compound; space group; system; theory; remark; result; expt.
YNbO4; P-4m2; -; DFT-PBEsol; -; direction-averaged hole mass mh (harmonic mean) 1.439 mₑ; -
Ta2PdS6; -; isolated sheet, +1.5% in-plane biaxial strain; WC; -; density of electronic states g(E) within roughly 0.2 eV on either side of the Fermi level 0.144 states/eV per atom; -
Ni15Al4Ge; P4/mmm; +0.75% [110]/[001] shear strain; DFT-PBEsol; -; net spin moment 0.14 Bohr magnetons per atom; -
GaAl3N4; Pm; -; PET-MAD-S 1.6 (machine-learned potential); -; V/N 10.7 Å^3/atom; -
Sc2Cr5B2C2; Pbam; -; DFT-PBE; -; V/N 10.3 Å^3/atom; -
KAuS; Cmcm; under uniaxial strain of -0.8% in the [001] direction; DFT-PBEsol; -; d_max from K to its first coordination shell 3.835 Å; -
CsRbGe2Br6; Pm; -; PET-OMAD-S (machine-learned potential); -; V/N 35.3 Å^3/atom; -
InSbSTe2; Pm; -; DFT-r2SCAN; -; calculated Eg^dir 0.683 eV; -
Zr2NbRu3Si3; Amm2; -2% uniaxial strain along [010]; PET-OMAD-S (machine-learned potential); -; "strain energy 4.388 meV per atom; longitudinal stress in uniaxial tension (+) or compression (−) -4.968 GPa"; -
Mg3Sb2; P-3m1; -; DFT-r2SCAN; -; "C33 86.19 GPa; C44 15.84 GPa; ν_VRH 0.318; polycrystalline longitudinal sound velocity 4.223 km/s; aggregate shear-wave velocity VS 2.183 km/s; θD from the mean sound velocity 245.1 K"; longitudinal speed of sound = 3.79 km/s, transverse speed of sound = 1.98 km/s, Debye temperature = 241 K (single crystal, calorimetric, T^3 term of low-temperature heat capacity)
2H graphite (C); -; biaxially strained by -0.5% in the (0001) plane; r2SCAN+rVV10; -; "strain energy 1.888 meV per atom; average in-plane stress (tensile positive) -6.622 GPa"; -
BaSrHf2O6; P4/mmm; using the BaSrTi2O6 cell parameters; DFT-PBEsol; -; "frequency of the lowest Γ-point optical mode (negative values denote imaginary frequencies) -164.0 cm-1; average electronic part of the relative permittivity 4.647; isotropically averaged refractive index n(λ → ∞) 2.156; optical birefringence (extraordinary minus ordinary) 0.001"; -
SrZn2Sb2; P-3m1; uniaxially strained by +3% along [11-20], zero transverse strain; RPBE; -; "strain energy 5.919 meV per atom; longitudinal stress in uniaxial tension (+) or compression (−) 2.092 GPa"; -
HfZrP2Br2; -; isolated sheet; DFT-PBE; -; calculated band gap 2.04 eV; -
InAsNi2O6; R3; -; DFT-PBEsol; -; V/N 10.2 Å^3/atom; -
HgZn4S5; R3m; under uniaxial strain of -0.5% in the [1-100] direction; DFT-PBEsol; -; "c-axis lattice parameter 47.71 Å; density 5.083 g/cm³; mean nearest-neighbour (NN) spacing 2.335 Å; minimum distance from Zn to its nearest neighbors 2.304 Å; d_max from Zn to its first coordination shell 2.343 Å; mean ε_trans 0.154 %"; -
KAgH2O2; Pm; -; SevenNet-0 (machine-learned potential); -; V/N 15.2 Å^3/atom; -
NbWSSe3; P3m1; biaxially strained by +1% in the (0001) plane; GFN1-xTB (tight binding); doubtful: it relaxed to a cell whose proportions differ from the given one's by over 8%; calculated band gap 0.00 eV; -
WMoSe2Te2; P-6m2; -; PBE+rVV10L; doubtful; direction-averaged hole mass mh (harmonic mean) 0.984 mₑ; -
Cu3SSe2; Cmcm; -; DFT-PBE; -; "density of electronic states g(E) within roughly 0.4 eV on either side of the Fermi level 0.359 states/eV per atom; shear modulus (VRH average) 21.83 GPa; Young's modulus (Voigt–Reuss–Hill average) 59.40 GPa; ν_VRH 0.360; polycrystalline longitudinal sound velocity 4.250 km/s; aggregate shear-wave velocity VS 1.986 km/s"; -
GdNi4As12; Im-3; -; PBE+U; -; V/N 18.1 Å^3/atom; -
Pd3Ge; Pm-3m; -; PET-OMat-S (machine-learned potential); -; V/N 15.2 Å^3/atom; -
TiNb2N3; P-3m1; using the HfNb2N3 cell parameters; DFT-r2SCAN; -; "mean nearest-neighbour (NN) spacing 2.213 Å; avg. NN distance at the Ti site (6 neighbors) 2.181 Å"; -
CdI2-type HfS2; -; under uniaxial strain of +1% in the [1-100] direction; PBE+D3(BJ); doubtful; electron effective mass m* 0.55 mₑ; -
CdZn4S5; R3m; uniaxially strained by +2% along [0001], zero transverse strain; PET-OMat-S (machine-learned potential); -; "strain energy 3.250 meV per atom; longitudinal stress in uniaxial tension (+) or compression (−) 2.432 GPa"; -
W2SSe3; P-6m2; P-6m2 configuration, 20% heteroatomic pairs; PBE+D3(BJ); -; V/N 19.2 Å^3/atom; -
WO2; -; sheet; DFT (LDA); -; electron effective mass m* 0.37 mₑ; -
monoclinic HfO2; -; biaxially strained by -1.5% in the (001) plane; vdW-DF-cx; -; calculated band gap 4.08 eV; unstrained HfO2 (monoclinic, P21/c): band gap = 5.8 eV
TiCr3Al2C2; P3m1; uniaxially strained by +2.4% along [11-20], zero transverse strain; DFT (LDA); -; calculated band gap 0.00 eV; -
KScZr2O6; Amm2; -; SevenNet-0 (machine-learned potential); without LO-TO splitting; highest phonon wavenumber at q = 0 (without LO–TO splitting) 772 cm-1; -
CsHgBr3; Pm-3m; under uniaxial strain of -3% in the [111] direction; DFT-r2SCAN; -; "strain energy 2.594 meV per atom; longitudinal stress in uniaxial tension (+) or compression (−) -0.772 GPa"; -
WMo; Cmmm; biaxially strained by -2.4% in the (001) plane; DFT-PBE; -; "density of electronic states g(E) within roughly 0.2 eV on either side of the Fermi level 0.556 states/eV per atom; strain energy 29.69 meV per atom; average in-plane stress (tensile positive) -12.46 GPa"; -